{"formula": "Ta₄FeCo", "sg": "I422, No. 97", "xc": "r2SCAN", "volume [Å³/atom]": 15}
{"formula": "V₃Cr₅", "sg": "Im3̄m, No. 229", "xc": "r2SCAN", "volume [Å³/atom]": 12}
{"formula": "MgZr3", "sg": "Pmmn", "xc": "MS-B86bl", "volume [Å³/atom]": 23}
{"formula": "TiV₃O₆", "sg": "R3, No. 146", "xc": "SevenNet-l3i5 (machine-learned potential)", "volume [Å³/atom]": 11}
{"formula": "BaCaCo₅Ge₄", "sg": "Cm, No. 8", "xc": "PET-OMat-S (machine-learned potential)", "volume [Å³/atom]": 18}
{"formula": "ZrNb2MoS8", "sg": "Pmm2", "xc": "HSE06+D3(BJ)", "volume [Å³/atom]": 19}
{"formula": "Pd₂Ni₃", "sg": "Pm, No. 6", "xc": "EAM (force field)", "volume [Å³/atom]": 13}
{"formula": "GaSiP", "sg": "Cm, No. 8", "xc": "r2SCAN+D4", "volume [Å³/atom]": 20}
{"formula": "ZnTiO3", "sg": "Cmc21", "xc": "HSE06", "volume [Å³/atom]": 11}
{"formula": "Lu₂ZrO₅", "sg": "Cmcm, No. 63", "xc": "r2SCAN+D3(BJ)-ATM", "volume [Å³/atom]": 15}
{"formula": "Co4Ni8Cu", "sg": "C2/m", "xc": "EAM (force field)", "volume [Å³/atom]": 11}
{"formula": "ordered FeGa₀.₂Al₀.₈", "sg": "P4/mmm, No. 123", "xc": "PBEsol", "volume [Å³/atom]": 12}
{"formula": "LaIrGa₃", "sg": "Fmm2, No. 42", "xc": "r2SCAN", "volume [Å³/atom]": 20}
{"formula": "Ir₇NiSn₄", "sg": "C2/m, No. 12", "xc": "r2SCAN", "volume [Å³/atom]": 16}
{"formula": "ordered Pb₂SnSTe₁.₅Se₀.₅", "sg": "Cm, No. 8", "xc": "PBEsol", "volume [Å³/atom]": 29}
{"formula": "Sr₄ZnIn₃", "sg": "P4/mmm, No. 123", "xc": "PBEsol", "volume [Å³/atom]": 31}
{"formula": "MgBi₂", "sg": "C2/m, No. 12", "xc": "LDA", "volume [Å³/atom]": 28}
{"formula": "AgInS₂", "sg": "Pmn2₁, No. 31", "xc": "PBEsol", "volume [Å³/atom]": 24, "lab value": "AgInS2 (R-3m): volume 19.76 Å³/atom (diffraction)"}
{"formula": "Li₃WO₃F₃", "sg": "R3, No. 146", "xc": "LDA", "volume [Å³/atom]": 10}
{"formula": "Pd₃Cu₂", "sg": "C2/m, No. 12", "xc": "EAM (force field)", "volume [Å³/atom]": 14}
{"formula": "MgZrRh", "sg": "Pnma, No. 62", "xc": "PBEsol", "volume [Å³/atom]": 18}
{"formula": "ordered In₀.₄Al₀.₆P₀.₆As₀.₄", "sg": "Imm2, No. 44", "xc": "r2SCAN", "volume [Å³/atom]": 23}
{"formula": "La₃Si₂CO₉F₃", "sg": "Amm2, No. 38", "xc": "PBEsol", "volume [Å³/atom]": 13}
{"formula": "ordered BaMgAuSi₀.₅Ge₁.₅", "sg": "C2, No. 5", "xc": "PBEsol", "remark": "doubtful: it relaxed to a cell whose proportions differ from the given one's by over 8%", "volume [Å³/atom]": 22}